Crystal  Space group  System  Functional  Remark  Result  measured
GaAl2As3  Imm2  -  PBEsol  -  softest optical mode frequency at q = 0 (negative if unstable) 80.18 cm⁻¹; average lattice thermal conductivity at 300 K 39.61 W/m·K; κl,avg (300 K, no isotope scattering) 39.97 W/m·K  -
MgAl2B6  R-3m  -  HSE12  -  density of electronic states g(E) within roughly 0.4 eV on either side of the Fermi level 0.074 states/eV per atom  -
D022 niobium trialuminide  -  -  PBEsol+DMFT  -  maximum long-time d-shell magnetic moment in the paramagnetic phase 0.082 μB; largest unscreened (instantaneous) d-shell local moment 1.700 μB; quasiparticle mass enhancement 1/Z 1.084  -
TiGa2Al  I4/mmm  -  PET-OMat-S (machine-learned potential)  -  bulk modulus K 94 GPa  -
ordered Cd0.25Hg0.5Zn0.25S  P3m1  in the unit cell of MgHg2ZnS4  PBEsol  -  computed lowest direct bandgap 0.216 eV  -
PbGe12Si3  P3m1  -  SCAN  -  formation enthalpy 0.1 eV atom⁻¹  -
ordered Zn0.5Cd0.5Ga2O4  C2/m  shear strain of +1.2% between the [001] and [010] directions  r²SCAN  without LO-TO splitting  maximum zone-center phonon frequency (no LO-TO splitting) 701 cm⁻¹  -
Na4OCl2  I4/mmm  -  N12  -  Hill-averaged shear modulus GH 18.21 GPa; VRH Young's modulus 45.49 GPa; elastic constant C11 61.76 GPa; elastic constant C12 11.21 GPa; elastic constant C13 16.08 GPa  -
MgZn2S2Te  Imm2  [100] axis strained uniaxially by -2.4%  PBEsol+D3  -  computed bandgap 1.0 eV  -
Au3Ag3Sn2  P-6m2  -  r2SCAN+rVV10  -  computed bandgap 0.0 eV  -
PdAuCoSn2  P3m1  -  PET-OMat-S (machine-learned potential)  -  Hill-averaged shear modulus GH 24.34 GPa; VRH Young's modulus 67.98 GPa; elastic constant C11 142.1 GPa; elastic constant C12 100.7 GPa; elastic constant C13 81.71 GPa; elastic constant C33 170.7 GPa  -
MgHfN2  Pnma  -  r²SCAN  -  D_calc 7.427 g/cc; average nearest-neighbor distance ⟨dNN⟩ 2.087 Å; lattice constant a 6.358 Å; unit-cell parameter b 4.404 Å; lattice parameter c 7.372 Å; minimum pair distance r_min around Mg sites 2.119 Å  -
HfPtSe3Te  P3m1  under biaxial strain of +1.5% in the (0001) plane, other dimensions fixed  optB88-vdW  -  E(ε) − E(0) 5.127 meV atom⁻¹; mean in-plane normal stress in the tension-positive convention 2.117 GPa  -
NbW3Ru2C3  P3m1  -  r2SCAN-L  -  density of electronic states g(E) within roughly 0.2 eV on either side of the Fermi level 0.645 states/eV per atom  -
molybdenum disilicide  P4/mmm  -  r2SCAN+SOC  -  density of electronic states g(E) within roughly 0.2 eV on either side of the Fermi level 0.561 states/eV per atom  -
ordered CuIn0.5Ga0.5SeS  Fmm2  -  B3LYP  -  computed lowest direct bandgap 1.385 eV  CuIn0.5Ga0.5SeS (alloy, I-42d): band gap = 1.56 eV (nanostructure, 295 K, optical absorption)
In5AlP6  P3m1  -  PET-MAD-S 1.6 (machine-learned potential)  without LO-TO splitting  maximum zone-center phonon frequency (no LO-TO splitting) 436 cm⁻¹  -
ordered Ge0.375Si0.625  R3m  [0001] axis strained uniaxially by -1.6%  HSE06  without LO-TO splitting  maximum zone-center phonon frequency (no LO-TO splitting) 506 cm⁻¹  -
VNb2  I4/mmm  -  PBEsol  -  softest optical mode frequency at q = 0 (negative if unstable) 172.8 cm⁻¹  -
Hf3SSe3Te2  P3m1  -  BEEF-vdW  -  mean atomic volume 29 Å³/atom  -
Ti4CuGa  I422  -  PBEsol  -  formation enthalpy -0.2 eV atom⁻¹  -
PoCl  C2/m  biaxial ε∥ = +1.5%, (001) plane  LDA  doubtful: it relaxed to a cell whose proportions differ from the given one's by over 8%  E(ε) − E(0) 2.819 meV atom⁻¹; mean in-plane normal stress in the tension-positive convention 0.992 GPa  -
Hf2Ti2Al3  P6/mmm  -  HSE06  -  elastic constant C33 226.5 GPa; elastic constant C44 103.2 GPa; ν (Hill average) 0.185; longitudinal sound speed in the polycrystalline material 5.947 km s⁻¹; isotropic aggregate VS 3.697 km s⁻¹; Debye temperature from elastic constants 466.0 K  -
Lu2TeS  R3m  -  HSE06  without LO-TO splitting  maximum zone-center phonon frequency (no LO-TO splitting) 302 cm⁻¹  -
RbLaO2  P63/mmc  -  HSE06+BSE  doubtful  lowest direct exciton binding energy 0.682 eV; real part of the complex refractive index at 589 nm with excitonic effects 1.962  -
LiZn2GaS4  I-42m  -  PBEsol  without LO-TO splitting  maximum zone-center phonon frequency (no LO-TO splitting) 403 cm⁻¹  -
Y3Co2Ga  P4/mmm  -  HSE03  -  density of electronic states g(E) within roughly 0.2 eV on either side of the Fermi level 0.476 states/eV per atom; maximum local spin moment 1.699 μB  -
Zr2TiNb6  Fmmm  at 3 GPa  r²SCAN  -  softest optical mode frequency at q = 0 (negative if unstable) 95.70 cm⁻¹  -
SrNbSbO6  Cm  -  MACE-MPA-0+D3(BJ) (machine-learned potential)  -  formation enthalpy -2.5 eV atom⁻¹  -
bcc tantalum  -  [001] axis strained uniaxially by +2%  BEEF-vdW  -  computed bandgap 0.0 eV  unstrained Ta (Im-3m): band gap = 0 eV (a metal, no gap)
AlTe  Fmm2  -  r2SCAN+D4  doubtful: it includes the strain energy of another functional's geometry  formation enthalpy -0.4 eV atom⁻¹  -
Zr3N2  R-3m  in the unit cell of Ti3N2  PET-OMat-S (machine-learned potential)  without LO-TO splitting  maximum zone-center phonon frequency (no LO-TO splitting) 676 cm⁻¹  -